First-principles data

| Crystal | Symmetry | System | Functional | Remark | Result | measured |
|---|---|---|---|---|---|---|
| Na1 P2 S6 Tb1 | #2 | - | r2SCAN+rVV10 | 4f moments left out | magnetization M 0.0 μB/atom | - |
| Ca1 Ge2 Mg1 O6 | #15 | - | HSE06 with spin-orbit coupling where it matters, at 300 K | - | m*_DOS,e (HSE06) 0.40 m_e | - |
| Cl9 Cs1 Rb2 Sb2 | #164 | - | r2SCAN+rVV10 | - | G-modulus 8 GPa; E 21 GPa | - |
| B6 P1 | #166 | - | HSE06 | - | computed minimum direct band gap 3.49 eV; D_calc 2.63 g/cm3; signed distance to the hull of all other phases (positive above) -185 meV atom⁻¹ | density 2.597 g/cm³ (boron carbide type, 300 K, X-ray) |
| Ca1 Lu2 O4 | #62 | - | r2SCAN, with faces that a learned potential relaxed and DFT didn't | - | 5 nm particle formation energy from slabs optimized with a machine learning potential rather than DFT -3.492 eV per atom | - |
| KGaTe | Cmcm | - | r2SCAN+rVV10 | - | V/N 32 Å^3/atom | - |
| Au1 O4 P1 | #15 | - | the study of doping limits (r2SCAN, against HSE06's band edges) | - | n-type doping limit (E_CBM − E_F) -0.55 eV; p-type Fermi level limit above E_v 0.25 eV | - |
| Mg3Ta2O8 | C2/c | - | HSE06 | - | computed minimum direct band gap 6.31 eV; D_calc 5.82 g/cm3; signed distance to the hull of all other phases (positive above) 38 meV atom⁻¹ | - |
| Au1 Ge2 Sr2 | #12 | Zn interstitial (Znᵢ) | r²SCAN | with one Au atom pushed out of its site | single-Zn insertion potential -0.47 V; relaxation volume of one Zn interstitial 24.3 Å³ | - |
| Bi11 F36 Sn1(011) slab | #5 | - | r²SCAN | perhaps lowered by a distortion | specific surface energy 0.3 J/m^2 | - |
| As4 Mo3 Ti1 | #6 | - | r²SCAN | - | D_calc 8.00 g/cm3; signed distance to the hull of all other phases (positive above) 26 meV atom⁻¹; cohesive energy E_c 4.60 eV per atom; density of states at the Fermi level 0.61 per eV per atom | - |
| Au1 Ba1 Ga1(100) slab | #198 | - | r²SCAN | - | workfunction 2.8 eV | - |
| O5 Sr1 Ti2 | #63 | - | r²SCAN | - | ΔE_f -3.3 eV per atom | - |
| CrOCl | Pmmn | - | r2SCAN+U+rVV10 | - | K_0 50 GPa | bulk modulus 29 GPa (orthorhombic FeOCl-type layered ambient phase, single crystal, single-crystal x-ray diffraction in diamond anvil cell) |
| Mn1 Pd8 Te2 | #12 | - | r²SCAN | - | magnetization M 0.0 μB/atom | - |
| Mo3 Rb1 Te3(21-30) slab | #176 | - | r2SCAN+rVV10 | - | specific surface energy 0.3 J/m^2 | - |
| wurtzite InN | P63mc | - | r²SCAN | - | D_calc 6.86 g/cm3; signed distance to the hull of all other phases (positive above) -92 meV atom⁻¹; cohesive energy E_c 3.69 eV per atom | density 6.81 g/cm³ (298 K), cohesive energy 3.86 eV per atom (heats of formation) |
| Cu3 Ta1 Te4 | #121 | - | HSE06 | - | computed energy band gap 0.6 eV | - |
| Ba3InAs3 | Pnma | - | r2SCAN+rVV10 | - | magnetization M 0.0 μB/atom | - |
| Zn2V4O9 | P1 | - | r2SCAN+U+rVV10 | - | D_calc 5.30 g/cm3 | - |
| Bi1 In1 O2 | #166 | - | r2SCAN+rVV10 | - | D_calc 8.89 g/cm3; signed distance to the hull of all other phases (positive above) 60 meV atom⁻¹; cohesive energy E_c 4.14 eV per atom; density of states at the Fermi level 0.13 per eV per atom | - |
| Mg1 O6 V3 | #1 | - | r2SCAN+U | - | D_calc 4.05 g/cm3; signed distance to the hull of all other phases (positive above) 95 meV atom⁻¹ | - |
| Ge1 O4 Ti1(110) slab | #113 | - | r2SCAN+rVV10 | - | specific surface energy 1.0 J/m^2 | - |
| Ag1 In1 S5 Zn3(10-3) slab | #4 | - | r²SCAN | - | specific surface energy 0.4 J/m^2 | - |